Simulation summary

## roquesite (CuInS2), external pressure of 4.5 GPa
PET-MAD-S 1.6 (machine-learned potential) results
mean phonon thermal conductivity κph at a temperature of 300 K: 4.789 W m⁻¹ K⁻¹
κL perpendicular to c at 300 K: 4.557 W m⁻¹ K⁻¹
κL along the c axis at 300 K: 5.251 W m⁻¹ K⁻¹
Tr(κL)/3 at 300 K with zero isotopic mass variance: 4.809 W m⁻¹ K⁻¹
observed: CuInS2 (chalcopyrite, I-42d) at ambient pressure: thermal conductivity 0.037 W/(cm K)

## cubic ZnHg3Se4 (P-43m)
PET-MAD-S 1.6+D3(BJ) (machine-learned potential) results
mean phonon thermal conductivity κph at a temperature of 300 K: 0.516 W m⁻¹ K⁻¹
Tr(κL)/3 at 300 K with zero isotopic mass variance: 0.516 W m⁻¹ K⁻¹

## trigonal B3P2Sb (P3m1), biaxial ε∥ = -1%, (0001) plane
PET-OMat-S (machine-learned potential) results
mean phonon thermal conductivity κph at a temperature of 300 K: 124.6 W m⁻¹ K⁻¹
κL perpendicular to c at 300 K: 154.8 W m⁻¹ K⁻¹
κL along the c axis at 300 K: 64.30 W m⁻¹ K⁻¹
Tr(κL)/3 at 300 K with zero isotopic mass variance: 140.8 W m⁻¹ K⁻¹

## Mg6GeO8 (Fm-3m), -3% biaxial strain in the (001) plane
PET-OMAD-S (machine-learned potential) results
mean phonon thermal conductivity κph at a temperature of 300 K: 17.43 W m⁻¹ K⁻¹
κL perpendicular to c at 300 K: 18.65 W m⁻¹ K⁻¹
κL along the c axis at 300 K: 14.97 W m⁻¹ K⁻¹
Tr(κL)/3 at 300 K with zero isotopic mass variance: 18.00 W m⁻¹ K⁻¹

## cubic Hg3CdTe4 (P-43m)
PET-MAD-S 1.6 (machine-learned potential) results
mean phonon thermal conductivity κph at a temperature of 300 K: 1.021 W m⁻¹ K⁻¹
Tr(κL)/3 at 300 K with zero isotopic mass variance: 1.023 W m⁻¹ K⁻¹

## tetragonal LaSi2TaO8 (I-4m2)
r2SCAN results
remark: doubtful
mean phonon thermal conductivity κph at a temperature of 300 K: 3.871 W m⁻¹ K⁻¹
κL perpendicular to c at 300 K: 3.714 W m⁻¹ K⁻¹
κL along the c axis at 300 K: 4.185 W m⁻¹ K⁻¹
Tr(κL)/3 at 300 K with zero isotopic mass variance: 3.875 W m⁻¹ K⁻¹

## α-SnS (Pnma), external pressure of 4 GPa
PET-OMAD-S (machine-learned potential) results
mean phonon thermal conductivity κph at a temperature of 300 K: 2.884 W m⁻¹ K⁻¹
Tr(κL)/3 at 300 K with zero isotopic mass variance: 2.926 W m⁻¹ K⁻¹
observed: SnS (Pnma) at ambient pressure: thermal conductivity 1.23 W/(m K) (polycrystal, 295 K, less the electrons' part, laser flash)

## InGaAlN3 (P3m1), at 2.5 GPa
PET-MAD-S 1.6+D3(BJ) (machine-learned potential) results
mean phonon thermal conductivity κph at a temperature of 300 K: 73.97 W m⁻¹ K⁻¹
κL perpendicular to c at 300 K: 86.83 W m⁻¹ K⁻¹
κL along the c axis at 300 K: 48.24 W m⁻¹ K⁻¹
Tr(κL)/3 at 300 K with zero isotopic mass variance: 76.24 W m⁻¹ K⁻¹

## cubic MgZn3O4 (P-43m), external pressure of 2 GPa
PET-MAD-S 1.6+D3(BJ) (machine-learned potential) results
mean phonon thermal conductivity κph at a temperature of 300 K: 37.57 W m⁻¹ K⁻¹
Tr(κL)/3 at 300 K with zero isotopic mass variance: 41.48 W m⁻¹ K⁻¹

## trigonal ZnTe (P-3m1)
r²SCAN+D3(BJ) results
mean phonon thermal conductivity κph at a temperature of 300 K: 5.588 W m⁻¹ K⁻¹
κL perpendicular to c at 300 K: 7.768 W m⁻¹ K⁻¹
κL along the c axis at 300 K: 1.227 W m⁻¹ K⁻¹
Tr(κL)/3 at 300 K with zero isotopic mass variance: 5.688 W m⁻¹ K⁻¹
observed: ZnTe (F-43m): thermal conductivity 18 W/(m K) (300 K); ZnTe (cubic, F-43m): thermal conductivity 0.18 W/(cm K) (300 K)

## perovskite KZnF3 (Pm-3m)
r2SCAN results
mean phonon thermal conductivity κph at a temperature of 300 K: 3.307 W m⁻¹ K⁻¹
Tr(κL)/3 at 300 K with zero isotopic mass variance: 3.319 W m⁻¹ K⁻¹
observed: thermal conductivity 5.5 W/(m K) (295 K)

## AlBN2 (P3m1), -0.5% biaxial strain in the (0001) plane
PET-MAD-S 1.6 (machine-learned potential) results
mean phonon thermal conductivity κph at a temperature of 300 K: 31.91 W m⁻¹ K⁻¹
κL perpendicular to c at 300 K: 27.02 W m⁻¹ K⁻¹
κL along the c axis at 300 K: 41.69 W m⁻¹ K⁻¹
Tr(κL)/3 at 300 K with zero isotopic mass variance: 32.23 W m⁻¹ K⁻¹

## Ga7AlN8 (R3m)
PET-OMAD-S (machine-learned potential) results
mean phonon thermal conductivity κph at a temperature of 300 K: 109.8 W m⁻¹ K⁻¹
κL perpendicular to c at 300 K: 125.1 W m⁻¹ K⁻¹
κL along the c axis at 300 K: 79.29 W m⁻¹ K⁻¹
Tr(κL)/3 at 300 K with zero isotopic mass variance: 126.8 W m⁻¹ K⁻¹

## orthorhombic Mg3ZnO4 (Cmmm), biaxial ε∥ = +1%, (001) plane
PET-MAD-S 1.6 (machine-learned potential) results
mean phonon thermal conductivity κph at a temperature of 300 K: 14.70 W m⁻¹ K⁻¹
Tr(κL)/3 at 300 K with zero isotopic mass variance: 15.22 W m⁻¹ K⁻¹

## tetragonal BeZnSe2 (I-42d)
PET-OMAD-S (machine-learned potential) results
mean phonon thermal conductivity κph at a temperature of 300 K: 17.23 W m⁻¹ K⁻¹
κL perpendicular to c at 300 K: 17.57 W m⁻¹ K⁻¹
κL along the c axis at 300 K: 16.54 W m⁻¹ K⁻¹
Tr(κL)/3 at 300 K with zero isotopic mass variance: 18.63 W m⁻¹ K⁻¹

## tetragonal Ti3GeO8 (P-4m2)
PET-OMAD-S (machine-learned potential) results
mean phonon thermal conductivity κph at a temperature of 300 K: 8.169 W m⁻¹ K⁻¹
κL perpendicular to c at 300 K: 10.46 W m⁻¹ K⁻¹
κL along the c axis at 300 K: 3.576 W m⁻¹ K⁻¹
Tr(κL)/3 at 300 K with zero isotopic mass variance: 8.214 W m⁻¹ K⁻¹